The neutral selenium vacancy (Vac_Se) (3-fold site) in V2PdS2Se4 [C2/m] (27-atom supercell, referenced to the pure elements) was studied in PET-OMat-S (machine-learned potential) (remark: doubtful: it includes the strain energy of another functional's geometry), where its E_f equals 1.27 eV.
Within rev-vdW-DF2, VW [P4/nmm] (remark: doubtful: it includes the strain energy of another functional's geometry) is found to have a ΔHf of -0.06 eV atom⁻¹.
A two-dimensional crystal of SbSeCl [C2/m] (layer count 2) was studied in r2SCAN+D3(BJ)-ATM, where its cleaving energy equals 0.23 J/m².
S substituting for Se (site 5 of 5) in ZrPt3Se5Te3 [P3m1] (1 in 15) was studied in rVV10, where its substitution energy E_sub equals -0.51 eV.
Hf substituting for Ta (site 2 of 2) in Ta3Ti2VC6 [P-1] (1 in 6) was studied in r2SCAN+SOC, where its DOS near EF (about ±0.4 eV) equals 0.337 states/eV per atom.
Within DFT-HSE06, palladium at the iridium position (Pd_Ir) in Nb-Ir-Ga-Bi compound Nb2Ir2GaBi [Fdd2] (1 in every 8 substituted) is found to have a calculated largest energy gap near the Fermi level of 1.017 eV and a calculated electronic gap between occupied and empty levels of 0.000 eV.
Phosphorus at the carbon position (P_C) (site 3 of 5) in TiSi4C5 [Cm] (6.67% P-doped) was studied in DFT-r2SCAN (remark: doubtful), where its net spin magnetisation per cell equals 0.465 Bohr magnetons and its maximum local spin moment equals 0.077 Bohr magnetons.
Within DFT-HSE06, the (010) Zn2SiF8 surface [C2/m] (d_slab = 9.7 Å) is found to have an average nearest-neighbor distance ⟨dNN⟩ of 1.779 Å, a film thickness (nucleus to nucleus) of 8.773 Å and a minimum distance between any two atoms of 1.612 Å.
The (110) surface of Y-Cu compound Y3Cu [P4/mmm] (d_slab = 4.9 Å) was studied in DFT-HSE06, where its WF equals 2.76 eV.
Within DFT-HSE06, a neutral interstitial boron atom (B_i) in Nb-Mo compound NbMo15 [Pm-3m] (simulation box of 32 atoms) is found to have a DOS near EF (about ±0.4 eV) of 0.468 states/eV per atom.
Neutral zinc on the cadmium site (Zn_Cd) in ordered Cd0.25Zn0.75Se [Cm] (simulation box of 32 atoms) was studied in DFT-HSE06, where its calculated largest energy gap near the Fermi level equals 2.105 eV and its calculated electronic gap between occupied and empty levels equals 2.105 eV. Experiment gives Cd0.25Zn0.75Se (alloy, F-43m) a band gap of 2.46 eV (film, 15 K, photoluminescence).
Within r2SCAN+rVV10, the (11-20) surface of Li-Yb-Pb compound LiYbPb [P-6m2] (d_slab = 9.7 Å) (remark: doubtful) is found to have a DOS near EF (about ±0.2 eV) of 4.794 states/eV per atom.
Within PBEsol+DMFT, neutral aluminum on the hafnium site (Al_Hf) in Hf-Cr-Fe-Al compound HfCrFeAl [F-43m] (simulation box of 32 atoms) is found to have a largest lasting magnetic moment of any d shell in the paramagnetic regime of 2.872 Bohr magnetons and a largest equal-time local magnetic moment of any d shell of 3.229 Bohr magnetons.
Within SevenNet-0 (machine-learned potential), neutral tantalum on the sodium site (Ta_Na) (4-fold site) in NaTaO3 (sodium tantalate) [Cmcm] (40-atom supercell, referenced to the pure elements) is found to have an E_f of 3.85 eV.
Within DFT-r2SCAN, AlIn3N2AsP [P1] is found to have a DOS near EF (about ±0.4 eV) of 0.040 states/eV per atom and an E_mix (ref. In3AlN2As2 and In3AlN2P2, both Pm) of 2.608 meV per atom.
the (010) CaHOAt surface [C2/m] (d_slab = 6.2 Å) was studied in DFT-HSE06, where its calculated bandgap equals 4.12 eV.
the (010) VTi2Si2Ge surface [Cmmm] (d_slab = 8.6 Å) was studied in DFT-r2SCAN, where its γ_surf equals 1.11 J/m².
Within PBEsol+U, mercury at the indium position (Hg_In) (site 1 of 2) in monoclinic indium vanadate [C2/m] (1 in every 4 substituted) is found to have a net spin magnetisation per cell of 0.999 Bohr magnetons and a maximum local spin moment of 0.149 Bohr magnetons.
the platinum nickel selenide Pt3NiSe8 [R-3m] was studied in r2SCAN+rVV10, where its DOS near EF (about ±0.4 eV) equals 0.193 states/eV per atom.
A (111) film of Cu2P (about 12 Å thick, with Au for the outermost Cu) was studied in DFT-PBEsol, where its DOS near EF (about ±0.2 eV) equals 0.445 states/eV per atom.
Within DFT-HSE06, Sr2SbBr [I41/amd] is found to have a calculated bandgap of 1.66 eV.
The neutral gallium vacancy (V_Ga) in La-Ni-Ga compound LaNiGa [P63/mmc] (simulation box of 24 atoms) was studied in HSE12, where its DOS near EF (about ±0.4 eV) equals 0.674 states/eV per atom.
Ba5SnGe2 [Fmmm] was studied in BEEF-vdW, where its DOS near EF (about ±0.4 eV) equals 0.569 states/eV per atom.
Within DFT-r2SCAN, the (100) surface of TaCo2Ni [I-4m2] (7.2 Å film) is found to have a DOS near EF (about ±0.2 eV) of 0.647 states/eV per atom, a near-EF spin polarization of -7.76 % and a maximum local spin moment of 1.956 Bohr magnetons.
the gold gallium telluride AuGaTe2 [I-42d] was studied in DFT-PBEsol, where its bulk modulus B0 equals 55 GPa.
Within DFT-r2SCAN, Mg3AuAg2 [P-3m1] is found to have a DOS near EF (about ±0.4 eV) of 0.255 states/eV per atom.
Within DFT-PBEsol, TiVSn [I4/mmm] (remark: without LO-TO splitting) is found to have a top zone-centre optical mode of 293 cm⁻¹.
Within DFT-r2SCAN, nitrogen at the sulfur position (N_S) (site 1 of 2) in ordered CdS0.75Se0.25 [P-4m2] (1 in every 12 substituted) is found to have an a-axis length of 4.140 Å, a length of lattice vector c of 11.88 Å, an average distance from the dopant site to its 4 nearest neighbors of 2.177 Å and a ΔV_atom/V_atom of -2.922 %.
permingeatite (Cu3SbSe4) was studied in WC, where its DOS near EF (about ±0.4 eV) equals 0.379 states/eV per atom.
Carbon at the nitrogen position (C_N) in titanium tantalum nitride TiTaN [P3m1] (1 in every 9 substituted) was studied in DFT-PBEsol, where its substitution energy E_sub equals 1.66 eV.
Within DFT-r2SCAN, neutral sodium on the thallium site (Na_Tl) (next to 4 K, 2 Na and 6 Tl) in K-Na-Tl compound K8Na3Tl13 [R-3m] (24-atom supercell, referenced to the pure elements) is found to have an E_f of 0.66 eV.
Within DFT-r2SCAN, nitrogen at the selenium position (N_Se) in palladium selenide Pd3Se [Cmcm] (1 in every 8 substituted) is found to have a substitution energy E_sub of 2.88 eV.